First-principles data

We ran r²SCAN on Ni5B2 (C2/c) and found that its bulk modulus is 249 GPa.
We ran r2SCAN+rVV10 on La4Pt3Te (Cmcm) and found that its bulk modulus is 77 GPa.
Experimentally, Fe4O5 (Cmcm) has a bulk modulus of 190 GPa (single-crystal and powder X-ray diffraction in neon). We ran r2SCAN+U on Fe4O5 (I4/m) and found that its bulk modulus is 175 GPa.
When Zn2SiO4 (I-42d) is calculated with r²SCAN, the bulk modulus is 150 GPa.
When Ta3O2 (Aem2) is calculated with r2SCAN+rVV10, the bulk modulus is 210 GPa.
When NiAs-type vanadium phosphide is calculated with r²SCAN, the bulk modulus is 122 GPa.
When BaCd2O3 (Imm2) is calculated with r²SCAN, the bulk modulus is 100 GPa.
When HfAg (P4/nmm) is calculated with r²SCAN, the bulk modulus is 127 GPa.
We ran r2SCAN+U on Li6Ni9FeO20 (P-1) and found that its bulk modulus is 99 GPa.
When ZrWTc2 (Fm-3m) is calculated with r²SCAN, the bulk modulus is 251 GPa.
When full-Heusler Co2MnSi is calculated with r²SCAN, the bulk modulus is 238 GPa.
We ran r²SCAN on tetragonal diplatinum silicide and found that its bulk modulus is 228 GPa.